Simulation summary

Crystal & Space group & System & Functional & Remark & Result & experimental value \\
\hline
zircon-type LuPO$_4$ & - & at 4 GPa & DFT (r2SCAN) & without LO-TO splitting & highest-frequency Γ mode without LO–TO splitting 1090 cm⁻¹ & LuPO4 (I41/amd) at ambient pressure: highest zone-centre phonon 1067 cm⁻¹ (295 K, micro-Raman) \\
Co$_2$Al$_2$Si & No. 164 & - & hybrid DFT (HSE06) & - & min. optical phonon freq. at Γ (imag. as negative) 242.2 cm⁻¹ & - \\
Ir2ZnGa & P4/mmm & - & hybrid DFT (HSE06) & - & calculated band gap 0.0 eV & - \\
ZrAgGe$_2$ & No. 129 & - & DFT (PBEsol) & - & DOS within ~0.2 eV of E$_F$ 0.418 states/eV per atom; Hill shear modulus 68.60 GPa; VRH-averaged elastic modulus E 173.3 GPa; elastic tensor component C$_{11}$ 200.3 GPa; elastic tensor component C$_{12}$ 103.4 GPa; elastic tensor component C$_{13}$ 80.88 GPa & - \\